Computed values

r2SCAN meta-GGA run on D022-Mn3Ga (I4/mmm), -1% uniaxial strain along [001] finished: volume per atom = 13.3 Å^3/atom
PET-OMAD-S (machine-learned potential) run on HfPtSi (Pnma) finished: volume per atom = 15.8 Å^3/atom [observed: volume 15.91 Å³/atom (diffraction)]
PET-OMat-S (machine-learned potential) run on MgGa2SiN4 (I-42m), at 9 GPa finished: volume per atom = 10.7 Å^3/atom
r2SCAN meta-GGA run on BaAcGaO₄ (I4mm) finished: volume per atom = 14.7 Å^3/atom